MnCr₂O₈ (space group P-3, trigonal), 2D form, 1-layer-thick film by HISS -> largest on-site spin moment 2.717 Bohr magnetons
manganese thiochromite (MnCr₂S₄) (space group P-1, triclinic) by DFT-r2SCAN -> largest on-site spin moment 4.127 Bohr magnetons; vs experimental value: MnCr2S4 (Fd-3m): ordered moment = 4.7 μB (powder, for Mn, 4.2 K, neutron diffraction)
Ga4Al2P5As (space group P3m1), neutral Ga vacancy (site 2 of 4), 36-atom cell by DFT-r2SCAN -> largest on-site spin moment 0.321 Bohr magnetons
LiTl2TiCl6 (space group R-3), (10-10) surface, 4.0 Å film by r2SCAN+rVV10 -> largest on-site spin moment 0.832 Bohr magnetons
BaGd₂O₄ (space group Fd-3m, cubic) by DFT-PBEsol -> largest on-site spin moment 6.854 Bohr magnetons
rubidium nickel tribromide (RbNiBr₃) (space group P6₃/mmc, hexagonal), (11-20) surface, 7.2 Å slab by DFT-PBEsol (remark: not the ground state) -> largest on-site spin moment 1.369 Bohr magnetons
CdZn3Se4 (space group P-4m2), Sb substituting for Zn (site 1 of 2), 4.17% Sb by r2SCANh -> largest on-site spin moment 0.014 Bohr magnetons
MnAg3Se4 (space group I-42m), (100) surface, 14.6 Å film by DFT-HSE06 -> largest on-site spin moment 3.925 Bohr magnetons